Simulation summary

DFT-PBEsol gives LaScFe2O6 (R32, No. 155) a magnetization M of 0.6 Bohr magnetons per atom.
DFT-PBE gives Li3TaSe2Te2 (F-43m, No. 216) (remark: doubtful) a m_e* of 1.65 m_e.
DFT-PBE gives GaAl5As6 (Pmm2, No. 25) a hole effective mass m_h* harmonically averaged over directions of 0.200 m_e.
PBE+U gives Ca2YCr3O8 (P4/mmm) an enthalpy of formation of -2.8 eV per atom.
MACE-MPA-0 (machine-learned potential) gives Si4C3Ge (Cm) (-4.5% uniaxial strain along [100]) a ΔE vs. the undeformed cell of 16.99 meV per atom and an axial stress under uniaxial loading (tensile positive) of -9.245 GPa.
PET-OMat-S (machine-learned potential) gives W2MoSi6 (C222, No. 21) (+2% biaxial strain in the (001) plane, other dimensions held) a lowest optical phonon frequency at Γ (imaginary shown as negative) of 133.8 cm⁻¹.
GW (G₀W₀@PBE) gives scandium tantalate (Cmmm, No. 65) a calculated E_g (direct) of 4.040 eV.
SevenNet-0 (machine-learned potential) predicts that orthorhombic dicobalt phosphide (-1.5% uniaxial strain along [001]) has a ΔE vs. the undeformed cell of 1.343 meV per atom and an axial stress under uniaxial loading (tensile positive) of -2.673 GPa.
DFT-PBE predicts that a two-dimensional crystal of LaYTe6 (+3% biaxial strain in its plane) (remark: doubtful) has an average DOS within approximately ±0.2 eV of the Fermi level of 0.308 states/eV per atom.
r2SCAN+D3(BJ) gives beta-bismuth monoiodide (C2/m, No. 12) an atomic volume of 41 A^3/atom. As measured, it has a volume of 39.78 Å³/atom (diffraction).
DFT-PBEsol gives SnHf5N8 (R-3m, No. 166) a m_e* of 0.31 m_e.
DFT (LDA) gives iron(II) sulfide (P63/mmc, No. 194) an atomic volume of 12 A^3/atom. When FeS (P-62c) is measured, the volume is 15.09 Å³/atom (diffraction).
MACE-MPA-0 (machine-learned potential) gives CoAg3Cu2Sn6 (P-3m1) an enthalpy of formation of 0.0 eV per atom.
DFT-PBEsol predicts that MnFeCo3Ni3 (P4mm, No. 99) has an average DOS within approximately ±0.2 eV of the Fermi level of 1.103 states/eV per atom, a spin polarisation of the electronic states near the Fermi level of -26.38 % and a maximum spin magnetic moment on a single atom of 3.080 μ_B.
DFT-PBEsol gives GeSiN2 (P-6m2, No. 187) an average DOS within approximately ±0.2 eV of the Fermi level of 0.455 states/eV per atom and a mean magnitude of the group velocity on the Fermi surface of 5.137 10⁵ m/s.
DFT-PBEsol gives Hg5Se2Te3 (Cm, No. 8) an atomic volume of 32 A^3/atom.
hybrid DFT (HSE06) predicts that In2AlAs2Sb (Imm2, No. 44) has a calculated E_g (direct) of 0.599 eV.
DFT-PBEsol predicts that WO2 (P42/mnm) (on the lattice of GeO2) has a mean NN distance of 1.845 Å and an average distance from the W site to its 6 nearest neighbors of 1.903 Å.
DFT-PBEsol predicts that Li2NbSbSe6 (R-3, No. 148) has an average DOS within approximately ±0.2 eV of the Fermi level of 0.522 states/eV per atom.
vdW-DF-cx gives PdAuAg6 (P4/mmm, No. 123) an atomic volume of 17 A^3/atom.
PET-MAD-S 1.6 (machine-learned potential) predicts that a two-dimensional crystal of WCrO6 (+2% biaxial strain in its plane) has a ΔE vs. the undeformed cell of 5.660 meV per atom and an average in-plane stress (tensile positive) of 2.530 N/m.
HSE06@PBE predicts that Ge4SeS3 (Pm) has a calculated E_g of 1.4 eV.
PET-OMAD-S (machine-learned potential) predicts that Ba2GaSbO6 (P4/mmm, No. 123) has a Voigt–Reuss–Hill shear modulus of 90.42 GPa, a Young's modulus (Voigt–Reuss–Hill average) of 222.0 GPa, a ν_VRH of 0.228, a speed of sound (longitudinal, polycrystalline) of 6.034 km/s, a speed of sound (shear waves, polycrystal) of 3.584 km/s and a Debye temperature from elastic constants of 499.2 K.
PBE+D3(BJ) predicts that ZrTiSe4 (P-3m1, No. 164) has an average DOS within approximately ±0.2 eV of the Fermi level of 0.224 states/eV per atom.
HSE06@PBE gives WMoO6 (P4mm) (+2% biaxial strain in the (001) plane) a calculated E_g of 1.8 eV.
DFT (LDA) predicts that WMo (Cmmm, No. 65) (+4.5% biaxial strain in the (010) plane, other dimensions held) has an average DOS within approximately ±0.2 eV of the Fermi level of 0.576 states/eV per atom, a mean magnitude of the group velocity on the Fermi surface of 7.495 10⁵ m/s, a ΔE vs. the undeformed cell of 121.7 meV per atom and an average in-plane stress (tensile positive) of 25.71 GPa.
DFT-PBEsol predicts that Nb5N6 (P63/mcm, No. 193) (+1% biaxial strain in the (11-20) plane) has a ΔE vs. the undeformed cell of 3.745 meV per atom and an average in-plane stress (tensile positive) of 5.667 GPa.
PET-OMat-S (machine-learned potential) predicts that Co2TaO4 (Imma, No. 74) (remark: without LO-TO splitting) has a highest optical phonon frequency at Γ of 609 cm⁻¹.
WC gives In3PAs2 (C2, No. 5) (C2 order with 50% unlike pairs) (remark: doubtful: it includes the strain energy of another functional's geometry) an enthalpy of formation of -0.2 eV per atom.
DFT-PBEsol predicts that Cu2NiSn (Amm2, No. 38) (-2% biaxial strain in the (001) plane) has an atomic volume of 13 A^3/atom. Experimentally, unstrained Cu2NiSn (Fm-3m) has a volume of 13.26 Å³/atom (diffraction).
DFT (r2SCAN) predicts that zirconium carbide (P-6m2, No. 187) has an atomic volume of 14 A^3/atom. Experiment gives ZrC (Fm-3m) a volume of 12.98 Å³/atom (298 K, diffraction).
DFT-PBE predicts that GaAlNAs (P3m1, No. 156) (on the lattice of GaAlNP) has a mean NN distance of 2.037 Å and an average distance from the As site to its 4 nearest neighbors of 2.343 Å.